DFT-HSE06 gives TiWGe2Si2 (F222) a volume of 14.5 Å³/atom.
DFT-r2SCAN predicts that Ca2La4Sn2ON (I4/mmm) has a volume of 25.3 Å³/atom.
DFT-r2SCAN predicts that Zn2PCl2 (C2/m) (on the lattice of Hg2PCl2) has a mean distance to the nearest neighbour of 2.357 Å and a mean distance from the Zn site to its 2 nearest neighbours of 2.414 Å.
MACE-MPA-0 (machine-learned potential) gives LaAuAgGe2 (I-4m2) an elastic constant C44 of 34.31 GPa, a Poisson's ratio (Hill average) of 0.321, a longitudinal speed of sound in a polycrystal of 3.740 km/s, a transverse speed of sound in a polycrystal of 1.922 km/s and an elastic Debye temperature of 231.2 K.
r2SCAN+SOC predicts that HfPt2Se5Te (Cm) has a hole mass (harmonic mean over directions) of 0.765 m_e.
revPBE0 predicts that InAl2AsPSb (C2) has a calculated band gap of 1.89 eV.
rVV10 gives D022 VAl3 (I4/mmm) a volume of 14.7 Å³/atom.
DFT-r2SCAN gives CaInGaTe2S2 (P1) a static dielectric constant of 11.5.
mBEEF predicts that Mg4SeTe3 (Cmmm) has a formation energy of -0.97 eV/atom.
DFT-PBEsol predicts that Sr3Ag2Mg2P4 (P-3m1) (+2% biaxial strain in the (10-10) plane) has an energy relative to the unstrained cell of 6.530 meV/atom and a mean in-plane stress, positive in tension of 2.235 GPa.
DFT-PBEsol predicts that Nb3TiC2N2 (Pmm2) has a density of states within about 0.2 eV of the Fermi level of 0.356 states/eV per atom, a shear modulus (Hill average) of 191.9 GPa, a Young's modulus (Hill average) of 477.0 GPa, a Poisson's ratio (Hill average) of 0.243, a longitudinal speed of sound in a polycrystal of 8.693 km/s and a transverse speed of sound in a polycrystal of 5.068 km/s.
PBEsol+U gives BaFCl (P4/nmm) a volume of 22.5 Å³/atom. In the lab, it shows a volume of 23.25 Å³/atom (diffraction).
HISS gives NaAuF2 (P21/m) (remark: doubtful: it relaxed to a cell whose proportions differ from the given one's by over 8%) a calculated band gap of 0.87 eV.
DFT-PBEsol predicts that GaAl4N2P3 (I-4m2) (+0.8% biaxial strain in the (001) plane) (remark: without LO-TO splitting) has a highest zone-center phonon frequency of 572 cm-1.
DFT-r2SCAN gives BiSbO3 (Pna21) (+1.5% uniaxial strain along [100]) a volume of 17.8 Å³/atom.
DFT-PBEsol gives Sc4Au3Tl (R-3m) (at 3 GPa) (remark: without LO-TO splitting) a highest zone-center phonon frequency of 222 cm-1.